DFT results

Crystal & Symmetry & Case & Theory & Remark & Result & measured \\
\hline
CdCs$_2$SbH & P2$_1$/m, #11 & - & r2SCAN meta-GGA & - & VRH shear modulus G 6.55 GPa; Young's modulus (Voigt–Reuss–Hill average) 16.91 GPa; Voigt-Reuss-Hill Poisson ratio ν$_{VRH}$ 0.290; longitudinal sound velocity v$_l$ (polycrystalline) 2.280 km/s; S-wave velocity of the polycrystalline material 1.239 km/s; Debye temperature Θ$_D$ from the average sound velocity 121.4 K & - \\
InBa$_3$Sb$_2$O$_9$ & P$\bar{3}$m1, #164 & neutral antimony vacancy, 45 atoms per supercell, pure elements as reference & MACE-MPA-0 (machine-learned potential) & - & E$_f$ 4.8 eV & - \\
CuPd$_7$As$_2$ & I4/mmm, #139 & (100) facet, 4.0 Å thick film & optB88-vdW & doubtful: it includes the strain energy of another functional's geometry & E$_{surf}$ 1.3 J m⁻² & - \\
HgS & Pmmn & (100) surface, 8.4 Å film & r2SCAN meta-GGA & - & ionization energy 6.0 eV & HgS (phase not stated): ionisation energy 5.9 eV (photoelectric threshold) \\
PtTe$_2$ & P6$_3$mc, #186 & free-standing 2D crystal, 1L nanosheet & HSE06+D3(BJ) & - & computed minimum vertical band gap 1.618 eV & PtTe2 (layered 1T, P-3m1): band gap 0.5 eV (monolayer, scanning tunneling spectroscopy) \\
Zn$_5$Zr$_4$Ca & P4/mmm, #123 & (101) facet, 9.9 Å thick film & AM05 & - & density of states N(E) averaged over approximately E$_F$ ± 0.2 eV 0.944 states/eV per atom & - \\
SrZnO2 & Cmcm & - & r2SCAN meta-GGA & - & cell volume per atom 14 Å3/atom & SrZnO2 (Pnma): volume 13.90 Å³/atom (diffraction) \\
Zn$_7$Se$_5$Te$_2$ & R3m, #160 & chlorine-on-selenium substitution (site 2 of 5), 1 in every 15 substituted & r2SCAN meta-GGA & - & substitutional energy 1.3 eV & - \\
MgZrRhIn & F-43m & - & DFT (PBEsol) & - & bulk modulus 127 GPa & - \\
AlIn$_5$As$_2$P$_4$ & P1, #1 & - & HSE06 hybrid DFT & - & mean separation ⟨d⟩ between phosphorus and its 4 closest neighbors 2.533 Å & - \\
LaCu2P2 & P4/nmm & - & PET-MAD-S 1.6 (machine-learned potential) & - & bulk modulus 96 GPa & - \\
Rb2Te5 & C2/m & (001) surface, 5.1 Å film & DFT-LDA & doubtful: it includes the strain energy of another functional's geometry & E$_{surf}$ 0.2 J m⁻² & - \\